{"formula": "PdCo2NiGe4", "sg": "Pm", "xc": "MACE-MPA-0 (machine-learned potential)", "energy of formation [eV/atom]": -0.29}
{"formula": "MgLi2SnS4", "sg": "I-42m", "xc": "RPA@r²SCAN", "energy of formation [eV/atom]": -1.33}
{"formula": "TaTiAlMo5", "sg": "I4mm, No. 107", "xc": "PET-OMat-S (machine-learned potential)", "energy of formation [eV/atom]": -0.07}
{"formula": "NpCuSbO", "sg": "P4/nmm", "xc": "rMS-RPBEl", "remark": "doubtful: it includes the strain energy of another functional's geometry", "energy of formation [eV/atom]": -1.09}
{"formula": "BeCd6S7", "sg": "R3m, No. 160", "xc": "PET-OMat-S (machine-learned potential)", "energy of formation [eV/atom]": -0.64}
{"formula": "C8H4N2O2", "sg": "P21/c, No. 14", "xc": "rVV10", "energy of formation [eV/atom]": -0.20}
{"formula": "Pd3TiTeSe7", "sg": "Cm, No. 8", "xc": "rev-vdW-DF2", "energy of formation [eV/atom]": -0.46}
{"formula": "Mg2Sn2PAs3", "sg": "Pm", "xc": "DFT-r2SCAN", "energy of formation [eV/atom]": -0.38}
{"formula": "Lu3O4Br", "sg": "P4/mmm, No. 123", "xc": "BLYP", "energy of formation [eV/atom]": -3.30}
{"formula": "Mn2STe", "sg": "I-42d", "xc": "r²SCAN+rVV10", "remark": "not the ground state", "energy of formation [eV/atom]": -0.78}
{"formula": "As2S2Se", "sg": "R-3m, No. 166", "xc": "PET-OMat-S+D3(BJ) (machine-learned potential)", "energy of formation [eV/atom]": -0.13}
{"formula": "NiAl", "sg": "Pmmn", "xc": "optB88-vdW", "remark": "doubtful: it includes the strain energy of another functional's geometry", "energy of formation [eV/atom]": -0.60, "experiment": "NiAl (B2, Pm-3m): formation enthalpy = -120 kJ/mol"}
{"formula": "Mg2HfAsO6", "sg": "R3", "xc": "AM05", "remark": "doubtful: it includes the strain energy of another functional's geometry", "energy of formation [eV/atom]": -2.37}
{"formula": "TiMoTaC3", "sg": "C2/m", "xc": "TPSS", "remark": "doubtful: it includes the strain energy of another functional's geometry", "energy of formation [eV/atom]": -0.61}
{"formula": "ScSb", "sg": "Pm-3m", "xc": "DFT-PBEsol", "energy of formation [eV/atom]": -0.66, "experiment": "ScSb (Fm-3m): formation enthalpy = -224 kJ/mol (298 K, direct synthesis calorimetry)"}
{"formula": "HfZrFe7", "sg": "Cm", "xc": "MACE-MPA-0 (machine-learned potential)", "energy of formation [eV/atom]": -0.17}